BC₂N [R3m], carriers: holes
functional: PBEsol, with the gap widened to HSE06's
high-frequency dielectric constant with the band gap corrected to the HSE06 value: 4.9
static relative permittivity εr with the bandgap opened to match HSE06: 5.8

HfNiNa₂O₄ [P2/m]
functional: DFT-HSE06
frequency of the highest-intensity Raman-active mode at the HSE06 level: 631 cm-1
absolute Raman efficiency of the dominant line above 50 cm⁻¹ at the HSE06 level: 31.7 10⁻⁹ per cm and steradian
HSE06 Raman efficiency summed over all non-longitudinal modes above 50 cm⁻¹: 78.1 10⁻⁹ per cm and steradian
strongest-peak-to-total Raman area ratio A_peak/A_total (HSE06): 41 %
highest Γ-point phonon frequency without LO–TO splitting (HSE06): 631 cm-1

CuBeAuGeTe4 [I-4], temperature: 300
functional: Boltzmann equation in r2SCAN+rVV10
mean κ_lat at T = 300 K obtained by solving the phonon Boltzmann equation with r2SCAN force constants: 2.11 W/m-K
minimum principal component of κph(300 K) from the BTE at the r²SCAN level: 1.60 W/m-K
κL anisotropy (max/min) at 300 K from the r²SCAN phonon BTE: 1.47
average relative linewidth ⟨Γ/ω⟩ at 300 K from the r2SCAN phonon Boltzmann equation: 2.43 %
relative coherence contribution to the lattice thermal conductivity at 300 K (BTE, r2SCAN): 3.14 %

PtIrTaTiGe₂ [Pmc2₁]
functional: DFT-HSE06
magnetic moment: 0.00 Bohr magnetons per atom

RbB2AsO6 [Pna21]
functional: DFT-r2SCAN
bulk modulus B0: 28 GPa

Nb₃BiS₆ [P6₃22]
functional: DFT-r2SCAN
volumetric mass density: 5.40 g/cm3
energy of cohesion: 5.07 eV atom⁻¹

lutetium tungstate (Lu₂W₃O₁₂) [Pba2]
functional: PBEsol, on the structure from r2SCANh, of the electrons alone, at long wavelengths
n_PBEsol: 1.839
Δn (PBEsol): 0.050

cobalt digermanide (CoGe₂) [Fm-3m], (111) slab, spin-paired calculation
functional: DFT-PBEsol
surface energy γ: 1.06 J/m2

PbZrO3 [R3c], gap: G0W0, wavelength: 589, thickness: 500
functional: r2SCAN+rVV10 with independent particles and G0W0's gap, where absorption reaches 1 per μm
optical absorption edge taken at α = 1 μm⁻¹: 4.47 eV

Ga₃Lu [P6₃/mmc]
functional: DFT-r2SCAN
heat of formation: -0.49 eV atom⁻¹
lab value: Ga3Lu (Pm-3m): formation enthalpy = -209 kJ/mol (high-temperature direct synthesis calorimetry)

Li3MgNiO2F3 [I4mm]
functional: a learned potential, Reuss's bound at 300 K, on a structure that the potential relaxed and DFT didn't
KR (300 K, MLIP): 105.0 GPa

V₂TaLa₃O₉ [P2₁/c], gap: own, wavelength: 589, thickness: 50
functional: r2SCAN+U
computed absorption onset relative to the band gap: 0.13 eV
computed Kane energy at the minimum direct band gap: 0.01 eV
index of refraction at 589 nm: 1.71
birefringence Δn at 589 nm: 0.381

CuAu3Ga2Al2Te8 [P2]
functional: derived from AMSET without the carriers' screening of phonons (r2SCAN's bands fitted to HSE06's, with spin-orbit coupling), and from the phonons' Boltzmann equation (r2SCAN+rVV10)
peak p-type ZT at 600 K with the lattice thermal conductivity scaled from 300 K: 1.40

HfScB₄ [P6/mmm]
functional: DFT-r2SCAN
bulk modulus B0: 224 GPa

johachidolite AlCaB₃O₇
functional: DFT-r2SCAN
remark: without LO-TO splitting
ω_max(Γ): 1242 cm-1

Au₂MgO₄ [I4₁/a]
functional: r2SCANh
mean atomic volume: 11.8 Å³ per atom

V₂SiO₄ [Fd-3m]
functional: r2SCAN+U
volumetric mass density: 4.61 g/cm3
formation energy with respect to competing phases: -43 meV/atom

Al₂Cu₂LaSr₃O₁₀ (101) surface [P2₁]
functional: DFT-r2SCAN
surface energy γ: 1.16 J/m2

HgBaKSbO₆ [F-43m]
functional: r2SCAN+rVV10
mean atomic volume: 14.1 Å³ per atom

Ag2InGaTe3Se [P1]
functional: DFT-r2SCAN
volumetric mass density: 5.81 g/cm3
formation energy with respect to competing phases: 14 meV/atom
energy of cohesion: 2.93 eV atom⁻¹

NbIrTi₆O₁₆ [C2]
functional: r2SCAN+U
magnetic moment: 0.00 Bohr magnetons per atom

LaFeC2 [Amm2]
functional: DFT-r2SCAN
volumetric mass density: 6.37 g/cm3
formation energy with respect to competing phases: 29 meV/atom
energy of cohesion: 6.17 eV atom⁻¹
electronic density of states at the Fermi level N(EF): 0.02 per eV per atom

YSc2ZrTiN5 [R3m]
functional: DFT-r2SCAN
heat of formation: -2.00 eV atom⁻¹

Sn₂PbO₆ (01-11) surface [P321]
functional: DFT-r2SCAN
surface energy γ: 1.27 J/m2

VTiSrTl₅S₈ [P2]
functional: r2SCAN+rVV10
heat of formation: -1.02 eV atom⁻¹

Mg₁₀N [P-3m1]
functional: DFT-PBEsol
resistivity ρ at 300 K: 9.1 μΩ-cm

ZrScC₂ [R-3m]
functional: DFT-r2SCAN
heat of formation: -0.66 eV atom⁻¹

CaPbTi2O6 [Pmn21]
functional: r2SCANh
high-frequency dielectric constant ε∞: 5.89
min ω_opt(Γ): 36 cm-1
wavenumber of the highest vibrational mode at the Brillouin zone center with TO–LO splitting: 827 cm-1

MgSn3Sb4 [Pm-3m]
functional: DFT-r2SCAN
bulk modulus B0: 56 GPa

Ta₃Sc₂CoBa₆O₁₈ [P-6m2]
functional: r2SCAN+rVV10
magnetic moment: 0.00 Bohr magnetons per atom

cubic stannic oxide [Pa-3]
functional: DFT-r2SCAN
phononic thermal conductivity κph parallel to the crystallographic a axis at 300 K from the BTE at the r2SCAN level: 19.92 W/m-K
BTE-calculated b-direction phonon thermal conductivity κph at 300 K in r2SCAN: 19.92 W/m-K
κph ∥ c (300 K, BTE, r2SCAN): 19.92 W/m-K
r2SCAN BTE mean free path Λ50 at 50% thermal conductivity accumulation at 300 K: 47.2 nm
isotopically pure average lattice thermal conductivity at 300 K (r2SCAN, BTE): 20.60 W/m-K
r2SCAN BTE 4ph share of heat-carrying phonon scattering at T = 300 K: 2.3 %
lab value: SnO2 (P42/mnm): thermal conductivity = 98 W/(m K) (along c, 300 K); SnO2 (rutile, P42/mnm): thermal conductivity = 55 W/(m K) (in the basal plane)

Cs2MnO3 [Cmce], temperature: 300
functional: Boltzmann equation in PET-OMat, on a structure that the potential relaxed and DFT didn't
average lattice thermal conductivity at 300 K from the Boltzmann transport equation with a machine-learned potential: 0.66 W/m-K
highest principal lattice thermal conductivity at 300 K from the Peierls–Boltzmann equation with a machine-learned force field: 1.02 W/m-K
lattice thermal conductivity along the least conductive direction at 300 K (BTE, machine-learned potential): 0.47 W/m-K
κph anisotropy ratio (max/min, 300 K, MLFF + BTE): 2.17
κL,avg (300 K, isotopically pure, BTE, MLIP): 0.66 W/m-K
avg. phonon linewidth/frequency (300 K, BTE, ML potential): 7.35 %